Calculated properties

r2SCAN gives SnPb5SeTe3S2 (space group Pm, #6) a mean atomic volume of 32.3 Å³/atom. PBEsol gives Sr4Zn3F14 (space group P-62m, #189) a mean atomic volume of 13.4 Å³/atom. When Sr4Zn3F14 (Cm) is measured, the volume is 13.49 Å³/atom (294 K, diffraction). MACE-MPA-0 (machine-learned potential) gives TaNb2Al9 (space group C2/m) a mean atomic volume of 15.4 Å³/atom. r2SCAN predicts that Sc5As4Se (space group I4/m, #87) has a mean atomic volume of 20.5 Å³/atom. PBEsol gives Pu2TaRh9 (space group P-3m1, #164) (remark: doubtful: a missing or small moment may come from starting with too little spin, or none) a mean atomic volume of 14.9 Å³/atom. r²SCAN+D3(BJ) gives Mg8Ga (space group I4/mmm) a mean atomic volume of 21.0 Å³/atom. PBEsol gives Hf2Nb2CN2 (space group Imm2, #44) a mean atomic volume of 12.6 Å³/atom. r2SCAN predicts that Hg2Zn3S4Te (space group Cm, #8) has a mean atomic volume of 23.9 Å³/atom. LDA gives PbBi2Po4 (space group R-3m, #166) a mean atomic volume of 34.9 Å³/atom. r2SCAN gives TiCoSn (space group Pnma, #62) a mean atomic volume of 16.8 Å³/atom. Experimentally, TiCoSn (F-43m) has a volume of 17.97 Å³/atom (diffraction). r2SCAN predicts that Ta2TiO6 (space group Cm, #8) has a mean atomic volume of 11.4 Å³/atom. PET-MAD-S 1.6 (machine-learned potential) predicts that strontium polonide (space group Fm-3m, #225) has a mean atomic volume of 39.6 Å³/atom. When it is measured, the volume is 39.23 Å³/atom (diffraction).